Simulation summary

burnt lime (CaO) (space group Pm-3m, #221)
functional: PBEsol+D3(BJ)
computed bandgap energy: 2.61 eV
lab value: CaO (Fm-3m): band gap = 6.9 eV (direct, from optical data)

Ag1 Au3 Cs1 P2 Rb1 (space group Cm, #8)
functional: hybrid DFT (HSE06)
computed bandgap energy: 1.44 eV

ordered Ga0.5Al0.5P0.75Sb0.25 (space group Cmm2, #35)
functional: HISS
computed bandgap energy: 1.49 eV

Sb4Se4BrCl3 (space group P3m1), -1.2% uniaxial strain along [1-100]
functional: GW (G₀W₀@r2SCAN)
computed bandgap energy: 1.60 eV

Au3 Ta1 (space group P4/mmm, #123)
functional: HSE12s
computed bandgap energy: 0.00 eV

S1 Se5 Sn3 (space group P3m1, #156), at 2 GPa
functional: HSE06+D3(BJ)
computed bandgap energy: 1.22 eV
lab value: S1 Se5 Sn3 (alloy, P-3m1) at ambient pressure: optical gap = 1.41 eV (300 K, piezoreflectance)

ordered ZrTe0.25Se0.75 (space group I4mm, #107)
functional: rVV10
computed bandgap energy: 0.00 eV

ordered CsCl0.2I0.8 (space group Immm, #71), on the lattice of Rb5ClI4
functional: hybrid DFT (HSE06)
computed bandgap energy: 5.17 eV

half-Heusler TiIrAs (space group F-43m, #216), +0.5% biaxial strain in the (001) plane
functional: TASK
computed bandgap energy: 1.28 eV

Ir5 Pt1 (space group Cmmm, #65), +2% biaxial strain in the (001) plane
functional: hybrid DFT (HSE06)
computed bandgap energy: 0.00 eV

Al1 N1 O4 (space group P21, #4)
functional: MGGAC
computed bandgap energy: 6.90 eV

germanium(IV) oxide (GeO2) (space group Pna21, #33), -0.5% uniaxial strain along [100]
functional: r2SCAN+rVV10
computed bandgap energy: 4.36 eV
lab value: unstrained GeO2 (rutile, P42/mnm): band gap = 4.6 eV (single crystal, spectroscopic ellipsometry)

GeSiC2 (space group R3m)
functional: hybrid DFT (HSE06)
computed bandgap energy: 1.13 eV

Cu2 Sc3 Zn3 (space group P-62m, #189)
functional: r2SCAN+SOC
computed bandgap energy: 0.00 eV

B1 scandium(III) nitride
functional: DFT-LDA
computed bandgap energy: 0.00 eV
lab value: band gap = 0.9 eV

Nb10SnPb (space group C2/m), -1.5% uniaxial strain along [100]
functional: HSEsol
computed bandgap energy: 0.00 eV

Ag2 Be1 Ge1 Te4 (space group I-42m, #121)
functional: DFT (PBEsol)
computed bandgap energy: 0.00 eV

aluminium thiophosphate (AlPS4) (space group I-4, #82), +1% biaxial strain in the (001) plane
functional: rSCAN
computed bandgap energy: 2.79 eV

F1 Ge1 N1 Sn1 Sr6 (space group F-43m, #216)
functional: r2SCAN0
computed bandgap energy: 1.14 eV

Al2 Ba1 Ir1 Rh1 (space group I-4m2, #119)
functional: hybrid DFT (HSE06)
computed bandgap energy: 0.00 eV

Sn1 Ta1 V2 (space group Cmcm, #63)
functional: hybrid DFT (HSE06)
computed bandgap energy: 0.00 eV

O6 Pb1 Ru1 Te1 (space group P312, #149)
functional: CAM-B3LYP
computed bandgap energy: 5.14 eV

ordered CdSe0.5Te0.5 (space group R3m, #160), -1% uniaxial strain along [0001]
functional: hybrid DFT (HSE06)
computed bandgap energy: 1.07 eV

ZnAl2S4 (space group P-42m)
functional: WC
computed bandgap energy: 2.84 eV
lab value: ZnAl2S4 (spinel, Fd-3m): band gap = 3.42 eV

Zn3HgS4 (space group P-43m)
functional: DFT (PBEsol)
computed bandgap energy: 1.25 eV

ordered Ba0.5Sr0.5TaO3 (space group P4/mmm, #123), +3.6% shear strain between [001] and [110]
functional: DFT (r2SCAN)
computed bandgap energy: 0.00 eV

ordered Mg0.25Hg0.75Te (space group P-4m2, #115)
functional: N12-SX
computed bandgap energy: 0.56 eV

ordered In0.5Ga0.25Al0.25As (space group P3m1, #156)
functional: TM
computed bandgap energy: 0.25 eV

TiSi2C3 (space group P63mc), +1% uniaxial strain along [0001]
functional: hybrid DFT (HSE06)
computed bandgap energy: 1.78 eV

In2 N3 Sc1 (space group P-3m1, #164), -2.25% biaxial strain in the (0001) plane, other dimensions held
functional: r2SCAN+rVV10
computed bandgap energy: 1.86 eV

Al1 Ga4 In1 P6 (space group P3m1, #156)
functional: B3LYP
computed bandgap energy: 2.25 eV

IrSnTe (space group P21/c), -4.5% biaxial strain in the (001) plane, other dimensions held
functional: DFT-LDA
computed bandgap energy: 0.18 eV